Calculated properties

Formula  Symmetry  Case  Theory  Remark  Result  experiment
cubic potassium hexabromostannate  Fm-3m  -  r2SCAN  -  ΔEf -1.48 eV atom⁻¹  K2SnBr6 (P21/c): formation enthalpy -1214 kJ/mol, or -1.398 eV per atom (at 298 K, by solution calorimetry)
Zn3CTe  Pmmm  -  LDA  -  ΔEf 0.38 eV atom⁻¹  -
TiWN2  P-6m2  -  PBEsol  -  average volume per atom 9.7 Å³/atom  -
TaNb2P3  I4/mmm  -  PET-OMAD-S (machine-learned potential)  -  wavenumber of the lowest-lying optical phonon at the Brillouin zone centre (negative if imaginary) -38.58 cm^-1  -
Cd2WMoO8  P2  -  PBE  -  bulk modulus K 106 GPa  -
Na2HgO2  I4/mmm  -  HSE06@PBE  -  calculated VBM–CBM gap 3.19 eV  -
ordered Hf0.5Zr0.5O2  P-4m2  -  LDA  -  wavenumber of the lowest-lying optical phonon at the Brillouin zone centre (negative if imaginary) 118.0 cm^-1  -
CuGaTi2O6  P4/mmm  -  LDA  -  DOS(EF) 0.659 states/eV per atom; highest spin moment of any atom 0.000 Bohr magnetons  -
ordered Si0.125Ge0.875  P-43m  -  GFN1-xTB (tight binding)  -  average volume per atom 24.0 Å³/atom  -
magnesium indium oxide (MgIn2O4)  I4/mmm  -  r2SCAN  -  ρ_calc 6.577 g/cm3; mean nearest-neighbour distance 1.956 Å; lattice parameter a 3.782 Å; c-axis length 11.22 Å; ⟨dNN⟩ (In site, 9-fold coordination) 2.517 Å  -
ordered GeS0.125Se0.875  Pm  -  LDA  -  average volume per atom 21.1 Å³/atom  -
palladium diarsenide (PdAs2)  C2/c  -  PBEsol  -  calculated VBM–CBM gap 0.35 eV  -
Hg3SSeTe  P3m1  -  SevenNet-0 (machine-learned potential)  -  average volume per atom 31.5 Å³/atom  -
Ge2Sc2O5  P-3m1  -  PBE0  -  calculated VBM–CBM gap 2.14 eV  -
LiCdPO4  I-4  +1.6% (110) biaxial strain, out-of-plane dimension fixed  PBE  -  static dielectric constant 6.6  -
SnPbO3  Amm2  -  PBEsol  -  electron effective mass 0.27 m₀  -
TiSeTe  -  sheet, on the lattice of MoSeTe  PBEsol  -  density of states within about 0.2 eV of the Fermi energy 0.829 states/eV per atom  -
lithium niobate (LiNbO3)  C2/m  -  PBEsol  doubtful: it includes the strain energy of another functional's geometry  ΔEf -2.65 eV atom⁻¹  LiNbO3 (R3c): formation enthalpy -1338 kJ/mol
BaSrZr2O6  P4/mmm  -  rigid-ion Morse (force field)  -  average volume per atom 14.6 Å³/atom  -
alpha-LiAlO2  R-3m  +2.4% biaxial strain in the (0001) plane  PBEsol  -  average volume per atom 8.4 Å³/atom  unstrained LiAlO2 (P41212): volume 10.43 Å³/atom (345 K, diffraction)
inverse spinel magnesium gallate  Imma  -  PBE  -  calculated VBM–CBM gap 2.46 eV  -
Fe6PtAu  P4/mmm  -  EAM (force field)  -  elastic stiffness constant C44 77.17 GPa  -
ordered In0.5Al0.5P  P-4m2  uniaxially strained by -2% along [001]  GFN1-xTB (tight binding)  -  wavenumber of the lowest-lying optical phonon at the Brillouin zone centre (negative if imaginary) 66.26 cm^-1  -
ordered W0.5Mo0.5O3  P4/mmm  pressure: 2.5 GPa  LDA  -  density of states within about 0.2 eV of the Fermi energy 0.086 states/eV per atom  -